According to HSEsol, TaAuCuZn (F-43m) has an atomic volume of 15.0 Å³/atom.
According to DFT (PBEsol), Sr2ThLi2S5 (C2/m) has an atomic volume of 22.5 Å³/atom.
According to rVV10, TiV<sub>2</sub>S<sub>4</sub>Se<sub>2</sub> (P-3m1) (same cell size and shape as TiSn<sub>2</sub>S<sub>4</sub>Se<sub>2</sub>) has a near-Fermi-level density of states (DOS, window half-width ≈ 0.2 eV) of 0.816 states/eV per atom, a near-E<sub>F</sub> spin polarization of 73.89 % and a max. atomic spin moment m<sub>s</sub> of 1.322 μ_B.
At the SevenNet-l3i5+D3(BJ) (machine-learned potential) level, Cs<sub>2</sub>MgH<sub>4</sub> (I4/mmm) (+1.6% uniaxial deformation along [100]) shows a strain energy of 0.605 meV atom⁻¹ and a uniaxial tensile stress (negative in compression) of 0.641 GPa.
According to PBEsol+DMFT, L12 Ni<sub>3</sub>Ge (Pm-3m) has a largest lasting magnetic moment of any d shell in the paramagnetic regime of 0.084 μ_B, a maximum equal-time d-shell moment of 1.004 μ_B and a ratio of the quasiparticle effective mass to the band mass of 1.561.
At the rVV10 level, W<sub>2</sub>O<sub>2</sub>I<sub>7</sub>Br (P1) shows a unit cell dimension a of 7.194 Å, a lattice parameter b of 7.237 Å, a lattice constant c of 7.656 Å, a crystal density of 6.135 g cm⁻³ and an average nearest-neighbor distance ⟨d<sub>NN</sub>⟩ of 2.446 Å.
At the r2SCAN meta-GGA level, La<sub>2</sub>GaAl<sub>2</sub>Sn (Amm2) shows a near-Fermi-level density of states (DOS, window half-width ≈ 0.4 eV) of 0.420 states/eV per atom and a maximum zone-centre vibrational frequency of the computational cell of 360.7 cm^-1.
At the HSEsol level, Si11C (P3m1) shows an atomic volume of 18.2 Å³/atom.
According to PET-OMat-S (machine-learned potential), CuMoO<sub>4</sub>-III (biaxial ε<sub>∥</sub> = -3%, (010) plane) (remark: not the ground state) has an atomic volume of 11.3 Å³/atom. In the lab, unstrained CuMoO4 (P-1) shows a volume of 11.13 Å³/atom (diffraction).
According to DFT-LDA, SiBr<sub>4</sub> (I-42m) (remark: without LO-TO splitting) has a highest-frequency Γ mode without LO–TO splitting of 468 cm^-1.
According to PET-OMAD-S (machine-learned potential), Ta<sub>2</sub>SiGe<sub>3</sub> (Cm) has a ΔE<sub>f</sub> of -0.29 eV atom⁻¹.
At the r2SCAN meta-GGA level, Sc<sub>2</sub>ZrN<sub>3</sub> (Immm) shows an atomic volume of 11.6 Å³/atom.